First-principles data

W7Ge (Pm-3, #200) was studied in r2SCAN, where its electron-phonon mass enhancement parameter λ equals 0.503 and its electronic mean free path at room temperature equals 5.608 nm. lanthanum trialuminide (LaAl3) (Pm-3m, #221) was studied in PBEsol, where its electron-phonon mass enhancement parameter λ equals 0.430 and its electronic mean free path at room temperature equals 9.158 nm. Within r2SCAN, molybdenum (Mo) ((110) biaxial strain, ε = +0.8%) is found to have an electron-phonon mass enhancement parameter λ of 0.426 and an electronic mean free path at room temperature of 12.94 nm. As measured, unstrained Mo (Im-3m) has an electron–phonon coupling constant of 0.41 (by McMillan's formula, inverted McMillan formula from Tc and the Debye temperature). TiNbGe2Si2 (C2, #5) was studied in r2SCAN, where its electron-phonon mass enhancement parameter λ equals 0.215 and its electronic mean free path at room temperature equals 16.28 nm. SrCdIn (C2/m, #12) was studied in r2SCAN, where its electron-phonon mass enhancement parameter λ equals 0.349 and its electronic mean free path at room temperature equals 8.093 nm. Within r2SCAN, W3V (Cmcm, #63) (same cell size and shape as Nb3V) is found to have an electron-phonon mass enhancement parameter λ of 0.201 and an electronic mean free path at room temperature of 17.86 nm. BaPtP2 (P2/m) was studied in r2SCAN (remark: doubtful), where its electron-phonon mass enhancement parameter λ equals 0.170 and its electronic mean free path at room temperature equals 15.43 nm. LaAuGa (Imm2) was studied in r2SCAN, where its electron-phonon mass enhancement parameter λ equals 0.276 and its electronic mean free path at room temperature equals 7.815 nm. Within PBEsol, MgScAu2 (Fm-3m, #225) is found to have an electron-phonon mass enhancement parameter λ of 0.433 and an electronic mean free path at room temperature of 7.554 nm. ScZr3 (Pmm2, #25) was studied in r2SCAN, where its electron-phonon mass enhancement parameter λ equals 0.390 and its electronic mean free path at room temperature equals 4.359 nm. MgSr2Zn (Fm-3m, #225) (same cell size and shape as MgLa2Zn) was studied in r2SCAN, where its electron-phonon mass enhancement parameter λ equals 0.374 and its electronic mean free path at room temperature equals 6.059 nm. Within PBEsol, WMo (P21/m, #11) is found to have an electron-phonon mass enhancement parameter λ of 0.340 and an electronic mean free path at room temperature of 14.78 nm.